Compound & Space group & System & observed & Theory & Volume [Å³/atom] \\
\hline
cubic boron arsenide & - & biaxial ε∥ = -2.4%, (001) plane & unstrained BAs (F-43m): volume = 13.63 Å³/atom (diffraction) & DFT-PBEsol & 13.2 \\
rock salt calcium sulfide & Fm-3m, no. 225 & - & volume = 23.03 Å³/atom (diffraction) & DFT-PBE & 23.3 \\
vacancy-ordered double perovskite rubidium hexachloroplatinate & - & - & volume = 26.81 Å³/atom (diffraction) & MACE-MPA-0 (machine-learned potential) & 30.9 \\
BaCu2S2 & I4/mmm, no. 139 & - & BaCu2S2 (Pnma): volume = 19.67 Å³/atom (diffraction) & DFT-PBEsol & 18.3 \\
SiSn & Imm2 & - & - & GFN1-xTB (tight binding) & 28.7 \\
rock salt barium telluride & Fm-3m, no. 225 & biaxial ε∥ = -2%, (110) plane & unstrained BaTe (Fm-3m): volume = 42.62 Å³/atom (diffraction) & PET-OMat-S+D3(BJ) (machine-learned potential) & 41.7 \\
chalcopyrite silver gallium telluride & - & - & volume = 29.51 Å³/atom (diffraction) & PET-OMAD-S (machine-learned potential) & 30.0 \\
HfNiSi & F-43m & at 4 GPa & - & DFT-PBE & 15.9 \\
rock salt zirconium carbide & Fm-3m, no. 225 & pressure: 2 GPa & ZrC (Fm-3m) at ambient pressure: volume = 12.98 Å³/atom (298 K, diffraction) & DFT (r2SCAN) & 13.0 \\
L12 scandium trialuminide & - & - & - & revTPSS & 16.9 \\
B2 RuGa & - & pressure: 3 GPa & RuGa (Pm-3m) at ambient pressure: volume = 13.64 Å³/atom (diffraction) & DFT-PBE & 13.8 \\
NiAsSe & P213 & - & volume = 16.66 Å³/atom (diffraction) & DFT-PBEsol & 16.1 \\
RbLuTe2 & R-3m, no. 166 & - & - & DFT-PBEsol & 34.9 \\
GaAlSb2 & P-4m2, no. 115 & pressure: 6 GPa & - & PBEsol+D3(BJ) & 25.7 \\
villiaumite (sodium fluoride) & - & - & volume = 12.49 Å³/atom (341 K, diffraction) & r2SCAN+rVV10 & 11.8 \\
rock salt lithium bromide & Fm-3m, no. 225 & - & volume = 20.81 Å³/atom (diffraction) & DFT-PBEsol & 19.8 \\